Calculated properties

r²SCAN+D4 predicts that the (10-11) surface of omega-Zr in P6/mmm has a workfunction of 3.79 eV. When Zr (P63/mmc) is measured, the work function is 4.05 eV (photoelectric measurement). r²SCAN+D4 gives the (001) surface of ZrTe2Se in P21/m a workfunction of 5.00 eV. r2SCAN meta-GGA gives the (10-10) surface of C40 NbSi2 in P6222 a workfunction of 3.95 eV. Experimentally, NbSi2 (P6222) has a work function of 4.34 eV. r2SCAN meta-GGA gives the (31-1) surface plane of monoclinic Sc2Tc2C3 in C2/m, monoclinic a workfunction of 3.83 eV. r2SCAN meta-GGA gives the (110) surface plane of cubic NiIrSi in F-43m, cubic (without spin polarization) a workfunction of 5.05 eV. r²SCAN+rVV10 gives the (103) surface of Mo2Tc in I4/mmm a workfunction of 4.77 eV. r2SCAN meta-GGA predicts that the (130) surface plane of orthorhombic RuOs2B6 in Pmmn, orthorhombic has a workfunction of 5.45 eV. DFT (PBEsol) gives the (001) surface plane of monoclinic BiP in C2/m, monoclinic a workfunction of 4.16 eV. r²SCAN+rVV10 gives the (010) surface of LiSrAl2 in Cmcm a workfunction of 2.17 eV. r²SCAN+rVV10 predicts that the (10-13) surface plane of trigonal BaPr2Se3 in P-3m1, trigonal has a workfunction of 2.17 eV. r2SCAN meta-GGA predicts that the (100) surface of AgZn3 in Pmm2 has a workfunction of 4.27 eV. r2SCAN meta-GGA gives the (10-11) surface plane of rhombohedral CaNd3Te4 in R-3m, rhombohedral a workfunction of 2.71 eV. r2SCAN meta-GGA predicts that the (100) surface plane of tetragonal FeBe2Si3 in I4cm, tetragonal (without spin polarization) has a workfunction of 4.99 eV. r2SCAN meta-GGA predicts that the (102) surface plane of orthorhombic BiReO4 in Cmcm, orthorhombic has a workfunction of 4.71 eV. r2SCAN meta-GGA predicts that the (131) surface plane of orthorhombic YAlB4 in Cmmm, orthorhombic has a workfunction of 4.00 eV. r²SCAN+rVV10 gives the (100) surface plane of cubic Cu3Ge5P6 in I-43m, cubic a workfunction of 4.91 eV. r²SCAN+rVV10 predicts that the (111) surface plane of tetragonal Hf2Sb3 in P4/nmm, tetragonal has a workfunction of 4.39 eV. r2SCAN meta-GGA predicts that the (001) surface of Ti5Pb3 in Cmcm has a workfunction of 3.58 eV. r²SCAN+rVV10 predicts that the (211) surface plane of cubic ThTc3C in Pm-3m, cubic has a workfunction of 3.78 eV. r2SCAN meta-GGA predicts that the (010) surface of NaAu2Tl in Cmcm has a workfunction of 2.63 eV. r2SCAN meta-GGA predicts that the (001) surface plane of orthorhombic MgB2C in Cmcm, orthorhombic has a workfunction of 3.00 eV. r2SCAN meta-GGA gives the (20-1) surface plane of monoclinic Co3Ni2Pt3Cu in C2, monoclinic a workfunction of 5.03 eV. r2SCAN meta-GGA predicts that the (100) surface of SrPd2Al2 in P4/nmm has a workfunction of 3.64 eV. r²SCAN+rVV10 predicts that the (11-22) surface of Au2Bi3 in P63/mmc has a workfunction of 4.15 eV.